First-principles data

1. rhombohedral Pd₃AuSb₈ (palladium gold antimonide) (R-3), Bi_Sb center (next to 1 Au, 2 Pd and 1 Sb), 1 in 16: r²SCAN a-axis length 9.311 angstrom, unit-cell parameter c 11.44 angstrom, avg. dopant–NN distance (4 neighbors) 2.820 angstrom, ΔV_atom/V_atom 0.745 %
2. Li2WO4-IV (C2/c), (100) surface, 9.8 Å film: HSE theoretical energy gap 5.29 eV [experiment: bulk Li2WO4 (R-3): optical gap 3.5 eV (indirect-transition Tauc fit, Kubelka-Munk Tauc plot)]
3. orthorhombic Ta₂NbW₅ intermetallic (Pmm2), neutral V_W center (site 2 of 3), 32-atom cell: HSE03 D(E) averaged from about 0.4 eV below to about 0.4 eV above E_F 0.689 states/eV per atom
4. tetragonal Pd₄As (palladium arsenide) (P-42₁c), (001) surface plane, 8.5 Å film: r²SCAN D(E) averaged from about 0.2 eV below to about 0.2 eV above E_F 0.607 states/eV per atom
5. trigonal Mn₂SnF₆ (manganese tin fluoride) (P-31m), neutral V_Mn center, 27-atom cell: GGA-PBEsol total spin magnetic moment of the cell 25 μ_B, highest spin magnetic moment among all atomic sites 4.233 μ_B
6. monoclinic In₂Ga₂AlN₅ (indium gallium aluminum nitride) (C2): MS1 effective mass of electrons 0.13 m_0
7. orthorhombic Hf₅ZrC₃N₃ (Amm2), neutral V_C center (next to 6 Hf), 24-atom cell: GGA-PBEsol D(E) averaged from about 0.4 eV below to about 0.4 eV above E_F 0.268 states/eV per atom
8. monoclinic Cs₄CdZnPb₂ intermetallic (C2/m), neutral V_Cd center, 32-atom cell: HSE theoretical energy of the lowest unoccupied state relative to the highest occupied state 0.187 eV
9. rhombohedral TaNb₂WC₃ (tantalum niobium tungsten carbide) (R3m), neutral W_Ta center, 28-atom cell: PBEsol+DMFT largest persistent d-electron local moment in the paramagnet 0.088 μ_B, largest instantaneous d-shell moment m_inst 1.679 μ_B
10. Fe8Sn (I4/mmm), (100) surface, 11.3 Å film: r²SCAN (remark: doubtful) E_vac − E_F 3.93 eV
11. tetragonal HfIrRhSn intermetallic (I-4m2): vdW-DF3-opt1 (remark: doubtful: the average over energy may be far from the value at the Fermi level itself, and can even change the other way) D(E) averaged from about 0.4 eV below to about 0.4 eV above E_F 0.515 states/eV per atom
12. Ge4S2SeTe (R3m), (11-20) surface, 7.8 Å film: HSEsol CBM depth below vacuum 3.82 eV
13. CdO (cadmium(II) oxide), (101)-oriented slab, about 10 Å thick, with Mg for the outermost Cd: HSE CBM depth below vacuum 3.93 eV
14. trigonal Sn₂Ge₂S₃Se₅ (P3m1), neutral V_Ge center (next to 6 Se), 36-atom cell, from the pure elements: DFT-LDA formation enthalpy 2.23 eV
15. trigonal TiMoTe₄ (titanium molybdenum telluride) (P-3m1), Se_Te center (site 1 of 4), 1 in 24: r2SCAN+rVV10 D(E) averaged from about 0.4 eV below to about 0.4 eV above E_F 0.304 states/eV per atom
16. tetragonal CuPS₃ (P4₂/mnm), Pt_Cu center, 12.5% Pt: r2SCAN+D3(BJ)-ATM theoretical widest DOS gap near the Fermi level E_F 0.941 eV, theoretical energy of the lowest unoccupied state relative to the highest occupied state 0.000 eV [experiment: undoped CuPS3 (P42/mnm): band gap 2.2 eV (298 K, UV-vis diffuse reflectance)]
17. stannite-type CZGSe, Co_Ge center, 1 in 4: GGA-PBEsol (remark: doubtful: the moment doesn't fit the electron count, so bands are partly filled on this k-mesh) total spin magnetic moment of the cell 2.111 μ_B, highest spin magnetic moment among all atomic sites 1.591 μ_B
18. Zr2Fe8Si3Ge (Amm2): HSE net spin moment 1.58 μB/atom
19. ZrS2, As substituting for S in a sheet, 1 in 24: DFT-LDA (remark: doubtful) E_vac − E_F 6.45 eV
20. powellite (calcium molybdenum oxide), Cr_Ca center, 1 in 4: TM (remark: doubtful) theoretical widest DOS gap near the Fermi level E_F 1.236 eV [experiment: undoped CaMoO4 (tetragonal scheelite, I41/a): band gap 4.5 eV (single crystal, optical absorption)]
21. orthorhombic Ti₃Rh₂NiGaAl₂ (Amm2): GGA-PBEsol Voigt–Reuss–Hill shear modulus 78.06 GPa, polycrystalline Young's modulus (Hill) 203.1 GPa, Poisson's ratio (Voigt–Reuss–Hill average) 0.301
22. Ca3GaN (Pm-3m), neutral Ga vacancy, 35-atom cell: mBEEF D(E) averaged from about 0.4 eV below to about 0.4 eV above E_F 0.585 states/eV per atom
23. TiNi2Si6 (P-3m1): HSE D(E) averaged from about 0.4 eV below to about 0.4 eV above E_F 0.278 states/eV per atom
24. cubic Sr₆AlInO₂ (strontium aluminum indium oxide) (Fm-3m): AM05 D(E) averaged from about 0.4 eV below to about 0.4 eV above E_F 0.683 states/eV per atom